DFT results

When Rh2O3(II)-type gallium(III) oxide (under biaxial strain of +2% in the (100) plane) is calculated with r²SCAN, the static dielectric constant is 16.3. Measurements on unstrained Ga2O3 (C2/m) find a static permittivity of 9.8. When zincblende aluminum phosphide (uniaxial strain ε = +1.2% along [111]) is calculated with GGA-PBEsol, the static dielectric constant is 10.6. In the lab, unstrained AlP (F-43m) shows a static permittivity of 9.8 (compilation). When Ca2HgF6 (Immm, No. 71) is calculated with r²SCAN, the static dielectric constant is 8.3. When Lu2CrO6 (I-42m) (+1.5% shear strain between [110] and [001]) is calculated with GGA-PBEsol, the static dielectric constant is 12.8. When La2C2N4IBr (Pm, No. 6) is calculated with r²SCAN, the static dielectric constant is 15.3. When LiCd2InTe4 (I-42m, No. 121) is calculated with GGA-PBEsol (remark: doubtful), the static dielectric constant is 10.8. We ran r²SCAN on SnHfO3 (R3m) and found that its static dielectric constant is 21.7. We ran r²SCAN on Mg2ZnO3 (Cc, No. 9) (under biaxial strain of +1.2% in the (001) plane) and found that its static dielectric constant is 6.6. We ran GGA-PBEsol on CaSeO4 (I41/amd) and found that its static dielectric constant is 7.9. When K2YBiSe4 (P2/m, No. 10) is calculated with r²SCAN, the static dielectric constant is 19.8. We ran r²SCAN on K2MgGeSe4 (I-42m, No. 121) and found that its static dielectric constant is 7.9. When NaPtPO4 (I4/mcm, No. 140) is calculated with r2SCAN+D3(BJ)-ATM, the static dielectric constant is 6.5. When trirutile magnesium tantalate (under biaxial strain of +3% in the (001) plane) is calculated with GGA-PBEsol, the static dielectric constant is 37.3. As measured, unstrained MgTa2O6 (P42/mnm) has a static permittivity of 28 (ceramic, 298 K). We ran GGA-PBEsol on BaCaPBr (R3m, No. 160) and found that its static dielectric constant is 14.0. We ran GGA-PBEsol on Ga4Al3P7 (R3m, No. 160) and found that its static dielectric constant is 11.7. We ran r²SCAN on orthorhombic lanthanum tantalate (-3.6% biaxial strain parallel to (010), zero out-of-plane strain) and found that its static dielectric constant is 33.3. In experiments on unstrained LaTaO4 (monoclinic P21/c), the static permittivity is 21.2 (ceramic, 300 K, infrared reflectivity fit). We ran r2SCAN+D4 on pyroxene-type BiGaO3 (uniaxial strain ε = -1.2% along [001]) and found that its static dielectric constant is 24.3. When KGaSe2 (C2/c, No. 15) is calculated with GGA-PBEsol, the static dielectric constant is 8.7. When Rb2LuGaCl6 (R-3) is calculated with GGA-PBEsol, the static dielectric constant is 14.4. We ran DFT-LDA on Li2CuPS4 (I-4) and found that its static dielectric constant is 8.1. When zincblende gallium nitride (under biaxial strain of +2.4% in the (110) plane) is calculated with r2SCAN+D4, the static dielectric constant is 10.5. In experiments on unstrained GaN (zincblende, F-43m), the static permittivity is 9.4 (300 K). When LaPtSbO6 (P312, No. 149) is calculated with GGA-PBEsol, the static dielectric constant is 13.9. When Be2SnGeP4 (I-4, No. 82) is calculated with GGA-PBEsol (remark: doubtful), the static dielectric constant is 12.7. When CdZn5S5Se (P3m1, No. 156) is calculated with GGA-PBEsol (remark: doubtful), the static dielectric constant is 9.4.